compound & symmetry & case & functional & remark & computed largest spacing between adjacent energy levels near the Fermi level [eV] & computed E$_{LUMO}$ − E$_{HOMO}$ [eV] & measured \\
\hline
ordered W$_{0.5}$Mo$_{0.5}$S$_{2}$ & R3m & neutral tungsten-on-molybdenum antisite defect, 24-atom supercell & GFN1-xTB (tight binding) & doubtful: it relaxed to a cell whose proportions differ from the given one's by over 8% & 1.107 & 1.107 & W0.5Mo0.5S2 (R3m): optical gap = 1.87 eV (nanostructure, 1 layer, 295 K, reflectance contrast) \\
PbZr$_{3}$O$_{4}$F$_{6}$ & Fm$\bar{3}$m & neutral fluorine vacancy defect, 28-atom supercell & PBE & - & 2.236 & 0.000 & - \\
MgCdPI & P3m1 & sulfur substituting for phosphorus, -1% biaxial strain in the (0001) plane (indexed on the ordered cell), 1 in 9 & PBE & - & 0.446 & 0.000 & - \\
ordered Cd$_{0.25}$Zn$_{0.75}$S$_{0.5}$Se$_{0.5}$ & P3m1 & - & PBE & - & 1.184 & 1.184 & - \\